With PBEsol, we obtain for LaMnGe [Pmmn] (parallel spins) a density of states within about 0.4 eV of the Fermi energy of 0.913 states/eV per atom, a spin polarization near EF of -43.46 % and a max. atomic spin moment ms of 1.938 μB. Experiment gives LaMnGe (P4/nmm) an ordered moment of 3.58 μB (for Mn, 2 K, neutron powder diffraction). Calculations on CsNa2TaSe3O [Cm] with HLE17 yield a CBM effective mass of 1.59 m_e. Calculations on CaK2Se2 [P-3m1] with HSE06 yield a calculated lowest direct bandgap of 3.037 eV and an orientationally averaged effective hole mass (harmonic average) of 2.296 m_e. Calculations on CaLaIn4 [F-43m] with MACE-MPA-0 (machine-learned potential) (remark: without LO-TO splitting) yield a highest optical phonon frequency at Γ of 162 cm⁻¹. Calculations on Mn4GaIn [Cmmm] with SevenNet-l3i5 (machine-learned potential) (remark: doubtful: it relaxed to a cell whose proportions differ from the given one's by over 8%) yield a bulk modulus of 136 GPa. Calculations on Y6As2SbBi3 [C2/m] with MS1 yield a density of states within about 0.4 eV of the Fermi energy of 0.149 states/eV per atom. With r2SCAN+rVV10, we obtain for Mg2C3 [Pnnm] (pressurized to 3 GPa) an onset of the high-absorption region (α ≥ 10/μm) of 3.296 eV, a 589 nm reflectivity of 20.75 %, a real refractive index (589 nm) of 2.674, an extinction coefficient at 589 nm of 0.000, a real refractive index (193 nm) of 1.202 and an extinction coefficient at 193 nm of 0.942. Calculations on VMo2Se6 [P-31m] with rVV10 yield a lowest q = 0 optical phonon frequency ν_opt (minus sign if imaginary) of -103.8 cm⁻¹. Calculations on Ba3Zn2Ge2 [Immm] with PBEsol yield a Debye temperature (elastic) of 182.3 K. Calculations on TaMo3S7Te [P3m1] with mBEEF (remark: doubtful: it includes the strain energy of another functional's geometry) yield a formation energy per atom of -0.79 eV/atom. Calculations on PbGe7 [P-4m2] with PET-OMat-S (machine-learned potential) yield a V/N of 26.2 A^3/atom. Calculations on La5Ag4Cd [P4/mmm] (+2% equibiaxial strain in (001)) with PBEsol (remark: doubtful) yield an energy relative to the unstrained structure of 1.958 meV atom⁻¹. Calculations on NTe [Cmcm] (starting from the Cmcm structure) with r2SCAN+rVV10 yield a calculated energy gap of 0.00 eV. With PET-OMat-S (machine-learned potential), we obtain for RhCu5 [P4/mmm] a ΔE relative to C2/m of 19.15 meV atom⁻¹. With SCAN+rVV10, we obtain for AgAlSiTe4 [I-4] a CBM effective mass of 0.44 m_e. Calculations on Zr4Te3SeH4I4 [R3m] with PBE0 yield a calculated lowest direct bandgap of 3.102 eV.